{"formula": "trigonal CsZnSbBr₆", "sg": "P312, #149", "xc": "SCAN+rVV10", "volume [Å³/atom]": 37.9}
{"formula": "cubic YAu₅", "sg": "F4̄3m, #216", "xc": "r²SCAN", "remark": "without LO-TO splitting", "highest zone-center phonon frequency [cm-1]": 227}
{"formula": "monoclinic MgHfSiO₅", "sg": "Cc, #9", "case": "at 8 GPa", "xc": "SOGGA", "mean electronic relative permittivity": 3.441, "long-wavelength refractive index (mean over directions)": 1.855}
{"formula": "BaAl2Se4", "sg": "I422", "xc": "PET-OMat-S+D3(BJ) (machine-learned potential)", "bulk modulus [GPa]": 33}
{"formula": "rhombohedral ordered In₀.₄Ga₀.₆P", "sg": "R3m, #160", "xc": "OFR2", "remark": "doubtful: it includes the strain energy of another functional's geometry", "formation energy [eV/atom]": -0.37}
{"formula": "SrGaP", "sg": "P3m1", "xc": "PET-OMat-S+D3(BJ) (machine-learned potential)", "remark": "without LO-TO splitting", "highest zone-center phonon frequency [cm-1]": 261}
{"formula": "cubic RhPS", "sg": "P2₁3, #198", "xc": "GGA-PBEsol", "formation energy [eV/atom]": -0.85}
{"formula": "tetragonal NiCu₄", "sg": "I4/m, #87", "case": "-1.2% biaxial strain in the (001) plane", "xc": "optPBE-vdW", "density of states within about 0.2 eV of the Fermi level [states/eV per atom]": 0.434, "energy relative to the unstrained cell [meV/atom]": 1.555, "mean in-plane stress, positive in tension [GPa]": -1.823}
{"formula": "CaSnO2S", "sg": "P4mm", "xc": "MACE-MPA-0 (machine-learned potential)", "bulk modulus [GPa]": 77}
{"formula": "Ta4AuC2As", "sg": "P-6m2", "xc": "GGA-PBEsol", "phonon-limited resistivity at 300 K [μΩ cm]": 30.9}
{"formula": "Ba8Sb3As", "sg": "Amm2", "xc": "r²SCAN", "mean distance from Sb to its 9 nearest neighbours [Å]": 3.692}
{"formula": "triclinic MgSc₂Se₂Te₂", "sg": "P1, #1", "xc": "HSE", "calculated band gap [eV]": 2.44}
{"formula": "rhombohedral ordered Ga₀.₅In₀.₅Se", "sg": "R3m, #160", "xc": "WC", "calculated band gap [eV]": 0.00}
{"formula": "orthorhombic VWCN", "sg": "Amm2, #38", "xc": "r²SCAN+SOC", "formation energy [eV/atom]": -0.66}
{"formula": "hexagonal SrMg₅", "sg": "P6/mmm, #191", "xc": "GGA-PBEsol", "density [g/cm³]": 2.137, "mean distance to the nearest neighbour [Å]": 3.139, "lattice constant a [Å]": 5.175, "lattice constant c [Å]": 7.006, "mean distance from the Mg site to its first shell of neighbours [Å]": 3.356}
{"formula": "rhombohedral NaSc₂BiO₆", "sg": "R3, #146", "xc": "DFT-LDA", "volume [Å³/atom]": 12.3}
{"formula": "cubic RuNiMgGa", "sg": "F4̄3m, #216", "case": "on the lattice of RuNiZnGa", "xc": "PBEsol+DMFT", "largest lasting moment of a d shell in the paramagnet [μB]": 0.074, "largest instantaneous moment of a d shell [μB]": 1.347, "mass enhancement of the quasiparticles": 1.231}
{"formula": "triclinic ordered ScAl₀.₇₅Ga₀.₂₅O₃", "sg": "P1̄, #2", "xc": "HSE", "remark": "doubtful: it includes the strain energy of another functional's geometry", "formation energy [eV/atom]": -3.30}
{"formula": "trigonal Ti₃TaAl₂C₂", "sg": "P3m1, #156", "case": "on the lattice of Ti3TaIn2C2", "xc": "r²SCAN+D3(BJ)-ATM+SOC", "density of states within about 0.2 eV of the Fermi level [states/eV per atom]": 0.356}
{"formula": "trigonal Hf₂MoSiC₄", "sg": "P3m1, #156", "xc": "HSE", "bulk modulus [GPa]": 189}
{"formula": "tetragonal NiPdZn₂As₂", "sg": "P4̄m2, #115", "case": "-0.75% uniaxial strain along [100]", "xc": "PET-OMat-S (machine-learned potential)", "lowest optical phonon at the zone centre (negative if imaginary) [cm⁻¹]": 63.10}
{"formula": "In4Ga2Sb5As", "sg": "P3m1", "xc": "GGA-PBEsol", "shear modulus (Hill average) [GPa]": 22.82, "Young's modulus (Hill average) [GPa]": 58.87, "elastic constant C11 [GPa]": 79.96, "elastic constant C12 [GPa]": 31.43, "elastic constant C13 [GPa]": 27.10, "elastic constant C33 [GPa]": 88.61}
{"formula": "Ga3P2As", "sg": "P3m1", "case": "-1.5% biaxial strain in the (0001) plane", "xc": "PET-OMAD-S (machine-learned potential)", "mean lattice thermal conductivity at 300 K [W/(m K)]": 34.12, "lattice thermal conductivity across the c axis at 300 K [W/(m K)]": 36.28, "lattice thermal conductivity along the c axis at 300 K [W/(m K)]": 29.80, "mean lattice thermal conductivity at 300 K with a single isotope of each element [W/(m K)]": 35.17}
{"formula": "tetragonal ordered In₀.₅Al₀.₅Sn", "sg": "P4/mmm, #123", "xc": "DFT-LDA", "remark": "without LO-TO splitting", "highest zone-center phonon frequency [cm-1]": 192}
{"formula": "tetragonal LaRu₂SiAs", "sg": "I4mm, #107", "case": "-1% biaxial strain in the (001) plane", "xc": "HSE", "remark": "without LO-TO splitting", "highest zone-center phonon frequency [cm-1]": 389}
{"formula": "Mg2YPd3", "sg": "P4/mmm", "xc": "PET-MAD-S 1.6 (machine-learned potential)", "formation energy [eV/atom]": -0.76}
{"formula": "cubic HfFeIrAl", "sg": "F4̄3m, #216", "xc": "TM", "formation energy [eV/atom]": -0.75}
{"formula": "tetragonal Ca₄ZnAg", "sg": "I422, #97", "xc": "r²SCAN", "remark": "doubtful: the cell and its end members may not have kept one structure", "energy of mixing from Ca2Ag and Ca2Zn in the I4/mcm structure [meV/atom]": 2.92}
{"formula": "tetragonal MgScTi₂N", "sg": "P4/mmm, #123", "xc": "GGA-PBEsol", "density of states within about 0.2 eV of the Fermi level [states/eV per atom]": 0.605, "shear modulus (Hill average) [GPa]": 90.93, "Young's modulus (Hill average) [GPa]": 221.1, "elastic constant C11 [GPa]": 255.0, "elastic constant C12 [GPa]": 89.53, "elastic constant C13 [GPa]": 58.38}
{"formula": "geversite (PtSb₂)", "case": "-2.25% biaxial strain in the (001) plane", "xc": "DFT-LDA", "remark": "without LO-TO splitting", "highest zone-center phonon frequency [cm-1]": 213, "observed": "unstrained PtSb2 (Pa-3): highest zone-centre phonon = 202 cm⁻¹ (single crystal, 295 K, far-infrared reflectivity)"}
{"formula": "NbWC", "sg": "P4/nmm", "xc": "PET-MAD-S 1.6 (machine-learned potential)", "formation energy [eV/atom]": -0.43}
{"formula": "monoclinic ordered Al₀.₇₅In₀.₂₅P₀.₂₅As₀.₂₅Sb₀.₅", "sg": "Cm, #8", "xc": "HSE", "hole mass (harmonic mean over directions) [m_e]": 0.203, "energy of mixing from In4PAsSb2 and Al4PAsSb2 in the Cm structure [meV/atom]": 30.55}